With HSE06, we obtain for InKO5Zn3 (space group R3m, No. 160) a calculated direct band gap of 2.85 eV.
With HSE06, we obtain for cubic CsMgVO<sub>4</sub> (space group #216) a calculated direct band gap of 5.50 eV.
Calculations on HfCl2 (space group Pnma) with HSE06 yield a calculated direct band gap of 1.32 eV.
Calculations on RbNdTa2O7 (space group P4/mmm) with HSE06 (remark: 4f levels left out) yield a calculated direct band gap of 4.03 eV.
Calculations on monoclinic Tl<sub>2</sub>Te<sub>3</sub> (space group #15) with HSE06 yield a calculated direct band gap of 1.19 eV. Experiment gives it a band gap of 0.68 eV.
With r2SCAN, we obtain for rhombohedral RbLaO<sub>2</sub> (space group #166) a calculated direct band gap of 3.87 eV.
Calculations on Sr2SiSe4 (space group P21) with HSEsol yield a calculated direct band gap of 3.39 eV, a density of 4.50 g/cm3 and an energy above the lowest-energy combination of other phases of -30 meV/atom.
With HSEsol, we obtain for orthorhombic BaCuScS<sub>3</sub> (space group #63) a calculated direct band gap of 1.93 eV, a density of 4.58 g/cm3 and an energy above the lowest-energy combination of other phases of -65 meV/atom. In experiments on it, the band gap is 2.06 eV (powder, diffuse reflection spectroscopy).